Simulation summary

## Th₃PaC₄ (#12), (101)-oriented surface
r2SCAN+rVV10 results
work function: 2.41 eV

## TiFeCo₂ (#123), (101)-oriented surface
DFT (r2SCAN) results
work function: 4.32 eV

## CsY2Si2Te2 (P-3m1), (01-11) surface
DFT (r2SCAN) results
work function: 4.12 eV

## β-FeB (#62), (211)-oriented surface
DFT (r2SCAN) results
work function: 4.80 eV
experiment: FeB (Pnma): work function 3.6 eV

## Pd₄Sn (#87), (100)-oriented surface
DFT (r2SCAN) results
work function: 4.62 eV

## LiPt₅Cu₃ (#164), (0001)-oriented surface
DFT-PBEsol results
work function: 5.76 eV

## full-Heusler Co₂MnGe, (331)-oriented surface
DFT (r2SCAN) results
work function: 4.27 eV

## Mn₅GeSi₂ (#63), (111)-oriented surface
DFT (r2SCAN) results
work function: 4.09 eV

## PdAg₂ (#139), (107)-oriented surface
r2SCAN+rVV10 results
work function: 4.50 eV

## Ti₈O₁₅ (#2), (11̄0)-oriented surface
DFT (r2SCAN) results
work function: 4.18 eV

## Fe₂C (#58), (011)-oriented surface
DFT (r2SCAN) results
work function: 4.27 eV

## MnNi₃Al₄ (#123), (111)-oriented surface
DFT (r2SCAN) results
work function: 4.53 eV

## Zr₅Pt₂In₄ (#55), (010)-oriented surface
DFT (r2SCAN) results
work function: 4.14 eV

## Ti₆Ru₇Al (#148), (077̄2)-oriented surface
DFT (r2SCAN) results
work function: 3.86 eV

## TlZr2AsSe2 (R-3m), (0001) surface
r2SCAN+rVV10 results
work function: 2.97 eV

## Zr₅CN₄ (#87), (310)-oriented surface
DFT (r2SCAN) results
work function: 2.32 eV

## Ni₃B (#62), (001)-oriented surface, no spin
r2SCAN+rVV10 results
work function: 5.14 eV

## Ta₄N₅ (#87), (310)-oriented surface
DFT (r2SCAN) results
work function: 3.14 eV

## HfNiGe (Pnma), (210) surface, no spin
DFT (r2SCAN) results
work function: 4.38 eV

## Ni₂AlSi (#4), (100)-oriented surface, no spin
DFT (r2SCAN) results
work function: 4.44 eV

## Co₅Pt₆Si (#164), (0001)-oriented surface
DFT (r2SCAN) results
work function: 4.98 eV

## HoCoSn (#62), (201)-oriented surface
DFT (r2SCAN) results
work function: 3.81 eV

## beta-V₂N, (213̄1)-oriented surface
DFT (r2SCAN) results
work function: 3.80 eV

## CsSc₃Ru₂Sn (#139), (001)-oriented surface
DFT (r2SCAN) results
work function: 1.06 eV

## Zr₂C (#164), (0001)-oriented surface
DFT (r2SCAN) results
work function: 3.69 eV

## Ta₂ReZn (#225), (311)-oriented surface
DFT-PBEsol results
work function: 4.56 eV

## TiW3 (Immm), (114) surface
DFT (r2SCAN) results
work function: 4.28 eV

## Mg3Pt (P63/mmc), (10-10) surface
DFT (r2SCAN) results
work function: 3.37 eV

## Zr19N20 (P-3m1), (0001) surface
DFT (r2SCAN) results
work function: 6.66 eV

## Zr₃WC₄ (#194), (101̄0)-oriented surface
DFT (r2SCAN) results
work function: 3.75 eV

## MgNiGa (#129), (001)-oriented surface
DFT (r2SCAN) results
work function: 3.15 eV

## TaS₂ (#40), (100)-oriented surface
r2SCAN+rVV10 results
work function: 6.06 eV
experiment: TaS2 (P63/mmc): work function 5.6 eV